Calculated properties

Task: estimate the HSEsol result for orthorhombic WPd<sub>2</sub> in Immm, orthorhombic.
Answer: calculated band gap 0.00 eV

Task: estimate the hybrid DFT (HSE06) result for monoclinic Ge<sub>2</sub>TiF<sub>8</sub> in C2/m, monoclinic.
Answer: calculated band gap 3.81 eV

Task: estimate the PBE0 result for monoclinic ordered Al<sub>0.25</sub>In<sub>0.75</sub>P<sub>0.75</sub>Sb<sub>0.25</sub> in Pm, monoclinic (uniaxial strain ∥ [100]: +2.4%).
Answer: calculated band gap 1.36 eV

Task: estimate the HSE12 result for Ag3Cd2BiO6 in C2/m (-1% biaxial strain in the (010) plane) (remark: doubtful).
Answer: calculated band gap 1.32 eV

Q: What does hybrid DFT (HSE06) give for MgHgO2 in R-3m (at 16 GPa)?
A: The calculated band gap is 2.81 eV.

Q: What does DFT (PBEsol) give for O4PbPt in Cmmm, #65 (constrained to the SnPtO4 lattice)?
A: The calculated band gap is 0.00 eV.

Task: estimate the hybrid DFT (HSE06) result for NiPd2O4 in Cmmm (remark: doubtful: it relaxed to a cell whose proportions differ from the given one's by over 8%).
Answer: calculated band gap 0.00 eV

Task: estimate the hybrid DFT (HSE06) result for orthorhombic Zr<sub>2</sub>Pb<sub>2</sub>CGe<sub>3</sub> in Pmm2, orthorhombic.
Answer: calculated band gap 0.00 eV

In experiments on MgSiN2 (wurtzite-type superstructure, orthorhombic, Pna21), the band gap is 5.6 eV (powder, X-ray absorption and emission spectroscopy).
Q: What does DFT (PBEsol) give for chalcopyrite MgSiN<sub>2</sub>?
A: The calculated band gap is 3.37 eV.

Task: estimate the r2SCAN0 result for trigonal Mg<sub>3</sub>Cd<sub>2</sub>HgTe<sub>6</sub> in P3m1, trigonal.
Answer: calculated band gap 2.20 eV

Q: What does PBEsol+D3(BJ) give for orthorhombic BiF<sub>3</sub> in Cmcm, orthorhombic?
A: The calculated band gap is 4.75 eV.

Q: What does GW (G₀W₀@HSE06) give for KLi2F3 in I4/mmm?
A: The calculated band gap is 11.92 eV.

In experiments on unstrained WO3 (γ, monoclinic I), the band gap is 2.6 eV (298 K).
Q: What does M06-SX give for WO3 in P21/c (+1.2% shear strain between [001] and [010])?
A: The calculated band gap is 3.72 eV.

Q: What does SOGGA give for tetragonal Ca<sub>2</sub>HgP<sub>2</sub> in I4/mmm, tetragonal (lattice parameters set to Sr<sub>2</sub>HgP<sub>2</sub> values)?
A: The calculated band gap is 0.33 eV.

Task: estimate the hybrid DFT (HSE06) result for rhombohedral CaZn<sub>3</sub>O<sub>4</sub> in R-3m, rhombohedral.
Answer: calculated band gap 3.30 eV

Task: estimate the DFT (r2SCAN) result for YBO3 in Pnma.
Answer: calculated band gap 4.85 eV